Computed values

intermetallic TaTi₂W₃ (P4/mmm, tetragonal) by DFT-HSE06 → DOS within ~0.2 eV of EF 1.067 states/eV per atom
ScCu5 (F-43m) by PET-OMat-S (machine-learned potential) → average volume per atom 13.5 Å³ per atom
Al₃N₂As (I4̄m2, tetragonal), lattice parameters set to Al₃N₂P values by DFT-HSE06 → wavenumber of the lowest-lying optical phonon at the Brillouin zone centre (negative if imaginary) 139.5 1/cm
L10 NiFe, -3% uniaxial strain parallel to [100] by optPBE-vdW (remark: doubtful) → strain energy per atom 10.19 meV atom⁻¹
Ti3Mo2 (R-3m), -1% biaxial strain in the (0001) plane by MACE-MPA-0 (machine-learned potential) → strain energy per atom 2.213 meV atom⁻¹, half-trace of the in-plane stress tensor (compression negative) -2.157 GPa
4H-SnS₂ (P6₃mc, hexagonal), strained +1.8% in shear between [0001] and [11̄00] by PBEsol+D3 → calculated bandgap energy 0.94 eV [lab value: unstrained SnS2 (4-layer polytype, P63mc): band gap 2.22 eV (optical absorption)]
intermetallic CaIn₄Bi₂ (C2/m, monoclinic) by HSE12 → DOS within ~0.4 eV of EF 0.408 states/eV per atom
AlInGa₂As₃Sb (Amm2, orthorhombic) by DFT-PBEsol → wavenumber of the lowest-lying optical phonon at the Brillouin zone centre (negative if imaginary) 23.34 1/cm
intermetallic Y₃Ni₂Cu (P4/mmm, tetragonal) by DFT (LDA) (remark: doubtful: it includes the strain energy of another functional's geometry) → E_f -0.30 eV atom⁻¹
lanthanum palladium copper germanide (La₂PdCuGe₂) (P6̄m2, hexagonal), lattice parameters set to La₂NiCuGe₂ values by DFT-HSE06 → DOS within ~0.2 eV of EF 0.289 states/eV per atom
magnesium zinc oxide (MgZnO₂) (R3m, rhombohedral), 5 GPa by LAK → average volume per atom 11.7 Å³ per atom
intermetallic V₅Mo₂ (I4/mmm, tetragonal), 5 GPa by DFT-PBEsol → average volume per atom 13.3 Å³ per atom
Y2SnS4 (C2/m) by DFT-PBEsol → static dielectric constant κ 33.5
Zr4Ru (I4/m) by DFT-PBEsol → DOS within ~0.2 eV of EF 1.083 states/eV per atom, Hill-averaged shear modulus GH 48.80 GPa, polycrystalline Young's modulus (Hill) 128.9 GPa, c11 177.6 GPa, c12 93.94 GPa, c13 80.92 GPa
BiSb3P4S4 (P1) by LAK (remark: doubtful: it includes the strain energy of another functional's geometry) → mixing energy relative to SbPS and BiPS in the P1 structure -7.860 meV atom⁻¹
Li2BaSe2 (I4/mmm) by DFT-PBEsol → wavenumber of the lowest-lying optical phonon at the Brillouin zone centre (negative if imaginary) 70.50 1/cm, mean high-frequency relative permittivity 5.910, long-wavelength index of refraction (isotropic average) 2.431
intermetallic Ta₃Au (Cmmm, orthorhombic) by vdW-DF-cx → DOS within ~0.2 eV of EF 0.761 states/eV per atom, mean Fermi speed 4.090 10⁵ m/s
intermetallic Ta₃W (Pm3̄n, cubic) by DFT-r2SCAN → DOS within ~0.2 eV of EF 1.085 states/eV per atom
cadmium zinc oxide (Cd₂ZnO₃) (Cc, monoclinic), 5 GPa by r²SCAN50 → average volume per atom 13.7 Å³ per atom
cubic perovskite BaTiO₃ by SevenNet-l3i5 (machine-learned potential) → average volume per atom 13.1 Å³ per atom [lab value: volume 12.87 Å³/atom (diffraction)]
magnesium mercury zinc selenide (MgHgZn₂Se₄) (P4̄m2, tetragonal), ε_biax = -4.5% in the (001) plane, all other strains zero by DFT-r2SCAN (remark: without LO-TO splitting) → highest phonon wavenumber at q = 0 (without LO–TO splitting) 364 1/cm
calcium magnesium oxide (Ca₂MgO₃) (Immm, orthorhombic) by r²SCAN+D4 → calculated minimum direct energy gap 5.100 eV
Al₃N₂P (P31m, trigonal) by r²SCANh → calculated bandgap energy 2.42 eV
V₂TiSiC₄ (P3m1, trigonal), +1.5% uniaxial strain parallel to [0001] by DFT-HSE06 → average volume per atom 11.4 Å³ per atom